Task: estimate the r²SCAN result for Cs2AgRhCl6 (P-3m1) (remark: without LO-TO splitting).
Answer: highest Γ-point phonon frequency 298 cm-1

Q: What does PBEsol give for Hf₂PdPt₃Au₂ (C222, no. 21)?
A: The DOS within ~0.4 eV of EF is 0.287 states/eV per atom, the Hill shear modulus is 94.15 GPa, the Hill-averaged Young's modulus is 247.4 GPa, the highest Gamma-point phonon wavenumber of the calculated cell is 181.7 cm-1, the E_mix (ref. HfPd₂Au and HfPt₂Au, both I4/mmm) is -6.449 meV/atom and the Voigt-Reuss-Hill Poisson ratio ν_VRH is 0.314.

Q: What does PET-OMat-S (machine-learned potential) give for Ga₂BP₃ (P3m1, no. 156) (-2.25% biaxial strain in the (0001) plane)?
A: The lattice thermal conductivity at 300 K, averaged over x, y and z is 33.73 W/m·K, the κL (⊥ c, 300 K) is 34.58 W/m·K, the phonon thermal conductivity along the c-axis at 300 K is 32.02 W/m·K and the κl,avg (300 K, no isotope scattering) is 35.47 W/m·K.

Task: estimate the PBEsol result for LiYPtSn (F4̄3m, no. 216) (remark: doubtful).
Answer: electron effective mass m* 1.14 m0

Q: What does WC give for PdCdAu₂ (F222, no. 22) (remark: doubtful: it includes the strain energy of another functional's geometry)?
A: The E_mix (ref. PdAu₃ and PdCd₃, both I4/mmm) is -118.0 meV/atom.

Task: estimate the LDA result for Rb2SrMgBi2 (P-4m2).
Answer: lowest zone-center optical phonon frequency (negative if imaginary) 44.10 cm-1

Task: estimate the PET-OMat-S (machine-learned potential) result for WV₂TaC₄ (R3m, no. 160) (remark: without LO-TO splitting).
Answer: highest Γ-point phonon frequency 669 cm-1

Task: estimate the PBEsol result for Sn5Ge2Si3 (Imm2) (-1.6% biaxial strain in the (100) plane) (remark: without LO-TO splitting).
Answer: highest Γ-point phonon frequency 407 cm-1

Task: estimate the r2SCANh result for CdAs₂ (cadmium diarsenide) (I4₁22, no. 98).
Answer: calculated direct band gap 1.603 eV

When unstrained GaPO4 (P3121) is measured, the electronic permittivity is 2.57 (optical). When unstrained GaPO4 (cristobalite type) is measured, the refractive index is 1.56 (at 589 nm).
Q: What does r2SCAN+D3(BJ) give for GaPO₄ (gallium orthophosphate) (Cmcm, no. 63) (on the lattice of GaVO4)?
A: The lowest zone-center optical phonon frequency (negative if imaginary) is -84.12 cm-1, the average ε∞ is 3.188 and the static refractive index n(0) averaged over directions is 1.786.

Q: What does r²SCAN give for ordered In₀.₅Ga₁.₅SSe₂ (P1, no. 1)?
A: The highest Gamma-point phonon wavenumber of the calculated cell is 387.0 cm-1 and the E_mix (ref. Ga₂SSe₂ and In₂SSe₂, both Imm2) is 3.988 meV/atom.

Task: estimate the PBEsol+U result for MgAs₂O₆ (C2/m, no. 12).
Answer: directionally averaged hole effective mass (harmonic mean) 3.032 m0